Within HISS+SOC, gallium silicide (Ga2Si) (C2/m) (in the Ga2Al lattice) is found to have a density of states N(E) averaged over approximately E_F ± 0.2 eV of 0.344 states/eV per atom and a Fermi-surface average of v_F of 13.42 10⁵ m/s.
Within optB86b-vdW, Ta2Pd intermetallic (I4/mmm) is found to have a mean atomic volume of 16.8 Å3/atom.
Within MACE-MPA-0 (machine-learned potential), calcium gold manganese silicide (CaAuMnSi2) (I-4m2) (remark: without LO-TO splitting) is found to have a highest-frequency Γ mode without LO–TO splitting of 325 cm⁻¹.
Mg6Tl2N (Fm-3m) was studied in HSEsol+SOC, where its calculated energy gap equals 0.00 eV.
Within MS-B86bl, V6PdSi (Pm-3) is found to have a formation energy of -0.30 eV atom⁻¹.
Sc2BiAsO6 (R3m) was studied in DFT-r2SCAN (remark: without LO-TO splitting), where its highest-frequency Γ mode without LO–TO splitting equals 751 cm⁻¹.
Within MACE-MPA-0 (machine-learned potential), TaNi5 (Cmmm) is found to have an isotropic shear modulus μ (Hill approximation) of 96.85 GPa, an E_VRH of 252.2 GPa, an isotropic Poisson ratio (VRH) of 0.302, a polycrystalline longitudinal sound velocity of 5.571 km/s, a S-wave velocity of the polycrystalline material of 2.967 km/s and a θ_D from elastic constants of 431.9 K.
Rb2RuO2Cl4 (I4/mmm) was studied in DFT-PBEsol, where its mean atomic volume equals 25.4 Å3/atom.
ZrNi2In intermetallic (P63/mmc) was studied in SCAN, where its calculated energy gap equals 0.00 eV.
ZnAl4As4S (R3m) was studied in DFT-r2SCAN, where its ρ equals 3.763 g/cc, its average distance from each atom to its closest neighbor equals 2.402 Å, its lattice parameter along the a axis equals 3.987 Å, its unit-cell parameter c equals 48.57 Å and its average distance from the Al site to its 4 nearest neighbors equals 2.438 Å.
Ca3PBr3 (Pm-3m) (-1% uniaxial strain along [001]) was studied in DFT (LDA) (remark: doubtful), where its static relative permittivity equals 11.3.
Within DFT (LDA), Ta7In intermetallic (Fm-3m) (remark: doubtful: it includes the strain energy of another functional's geometry) is found to have a formation energy of 0.23 eV atom⁻¹.
Within PET-MAD-S 1.6 (machine-learned potential), Ca3SiO (Imma) (remark: without LO-TO splitting) is found to have a highest-frequency Γ mode without LO–TO splitting of 397 cm⁻¹.
Within DFT-PBEsol, SrZr2Pt2 (I4/mmm) is found to have a formation energy of -0.79 eV atom⁻¹.
Measurements on MgWO4 (wolframite, monoclinic, P2/c) find a band gap of 4.06 eV. Within MS1, magnesium tungstate (MgWO4) (I41/a) is found to have a calculated energy gap of 3.17 eV.
titanium vanadium molybdenum nitride (Ti2VMoN4) (P-6m2) was studied in PET-OMAD-S (machine-learned potential), where its wavenumber of the lowest-lying optical phonon at the Brillouin zone centre (negative if imaginary) equals 145.4 cm⁻¹.